Computed values

Calculations on a two-dimensional crystal of trigonal Mn2NiO8 (space group P-3, #147) (3-layer-thick film) with rVV10 yield a net magnetic moment μ of 0.18 μ_B/atom.
Calculations on a neutral Te vacancy (site 6 of 8) in trigonal Mo2Te8VW (space group P3m1, #156) (simulation box of 36 atoms) with HSE06 yield a computed max. energy gap near EF of 0.605 eV, a computed occupied-unoccupied gap of 0.605 eV, a total spin moment ms of the cell of 5 μ_B and a maximum atom-resolved spin moment of 2.162 μ_B.
Calculations on substitutional As on the Se site in rhombohedral ordered MgSe0.25Te0.75 (space group R3m, #160) (1 of 4 replaced) with PBE0-1/3 yield a computed occupied-unoccupied gap of 2.042 eV, a total spin moment ms of the cell of 1 μ_B and a maximum atom-resolved spin moment of 0.329 μ_B.
With r²SCAN, we obtain for tetragonal Al2SeSi(1 1 0) surface (space group I-42d, #122) (t_film = 8.0 Å) a mean nearest-neighbour distance of 2.418 Å, a slab thickness between the outermost nuclei of 6.821 Å and a shortest interatomic distance d_min of 2.389 Å.
With MACE-MPA-0 (machine-learned potential), we obtain for substitutional As on the Ge site (4-fold site) in orthorhombic AgGa4Ge3Sr2 (space group C222, #21) (1 of 9 replaced) (remark: doubtful) a substitution energy of -0.20 eV.
With WC, we obtain for orthorhombic CaO3Si (space group Cmcm, #63) a mean atomic volume of 9.4 A^3/atom. As measured, CaO3Si (P-1) has a volume of 13.23 Å³/atom (diffraction).
With r²SCAN+D3(BJ)-ATM, we obtain for monoclinic PRuSe(0 1 0) surface (space group P2_1/c, #14) (t_film = 5.9 Å) an ionization potential of 5.07 eV.
Calculations on substitutional Cl on the O site (next to 1 Ni and 3 Sc) in rhombohedral CaNiO8Sc4 (space group R3m, #160) (1 of 16 replaced) with r²SCAN yield a total spin moment ms of the cell of 3 μ_B and a maximum atom-resolved spin moment of 1.665 μ_B.
With r²SCAN, we obtain for monoclinic CuO4U (space group P2_1/c, #14) a cell parameter a of 5.440 Å, a b of 4.982 Å, a cell length c of 6.228 Å, a density ρ of 7.767 g/cm^3, a mean nearest-neighbour distance of 1.921 Å and an angle between the a and c axes of the conventional cell of 112.2 degrees.
With LDA, we obtain for trigonal AgAl3NiPt (space group P3m1, #156) (remark: doubtful: it includes the strain energy of another functional's geometry) an E_form of -0.45 eV/atom.
Calculations on a two-dimensional crystal of orthorhombic Fe2NiTe2 (space group Ibam, #72) (2-layer-thick film) with BEEF-vdW yield a D(E) averaged from about 0.2 eV below to about 0.2 eV above EF of 0.950 states/eV per atom, a spin polarization around the Fermi energy of -23.16 % and a maximum atom-resolved spin moment of 2.659 μ_B.
Calculations on a neutral Ge vacancy (site 3 of 6) in monoclinic CGe11 (space group C2, #5) (24-atom cell, Ge-rich growth conditions) with r²SCAN yield a defect formation energy of 0.83 eV.
With PBEsol, we obtain for hexagonal GeLaRh(11-20) surface (space group P6_3/mmc, #194) (t_film = 6.4 Å) a computed band gap of 0.00 eV.
Calculations on substitutional Li on the Cu site (site 5 of 5) in monoclinic Al3Cu8Ni (space group C2, #5) (1 of 32 replaced) with BEEF-vdW yield a D(E) averaged from about 0.4 eV below to about 0.4 eV above EF of 0.343 states/eV per atom.
With PET-OMAD-S (machine-learned potential), we obtain for substitutional Pb on the Al site (site 2 of 5) in tetragonal Al7AuLa2 (space group P4mm, #99) (1 of 28 replaced) a substitution energy of 0.69 eV.
Calculations on tetragonal ordered PbS0.25Se0.5Te0.25(1 1 0) surface (space group P4/mmm, #123) (t_film = 12.3 Å) with HISS+SOC yield a CBM depth below vacuum of 3.73 eV.
Calculations on orthorhombic Fe3PtZr8 (space group C222, #21) with MACE-MPA-0 (machine-learned potential) yield an E_form of -0.28 eV/atom.
With LAK, we obtain for rhombohedral Ga3InN6Sc2 (space group R3, #146) (remark: doubtful: it includes the strain energy of another functional's geometry) an E_form of -0.91 eV/atom.
With HSE06, we obtain for Pb substituting for Ag in stannite Ag2CdGeSe4 (space group I-42m) (1 in 10) a computed max. energy gap near EF of 1.016 eV and a computed occupied-unoccupied gap of 0.000 eV.
Calculations on monoclinic HfPtSe6Sn (space group Cm, #8) with r²SCAN+D3(BJ) yield a mean atomic volume of 24.4 A^3/atom.
With PET-OMat-S (machine-learned potential), we obtain for monoclinic La6PtSe5 (space group C2/m, #12) (remark: without LO-TO splitting) a highest-frequency Γ mode without LO–TO splitting of 164 cm⁻¹.
Calculations on a neutral S vacancy (site 5 of 5) in monoclinic ordered W0.75Mo0.25S1.25Te0.75 (space group Pm, #6) (simulation box of 24 atoms) with optB88-vdW yield a total spin moment ms of the cell of 0.009 μ_B and a maximum atom-resolved spin moment of 0.006 μ_B.
Calculations on tetragonal MnNi5P (space group P4/mmm, #123) with TM yield a D(E) averaged from about 0.4 eV below to about 0.4 eV above EF of 0.633 states/eV per atom, a spin polarization around the Fermi energy of 25.34 % and a maximum atom-resolved spin moment of 3.495 μ_B.
Calculations on corundum-type O3V2(10-11) surface (t_film = 4.0 Å) with HISS (remark: doubtful) yield a computed band gap of 2.20 eV. In experiments on bulk O3V2 (phase not stated), the band gap is 0.6 eV (approximate, insulating phase below about 150 K).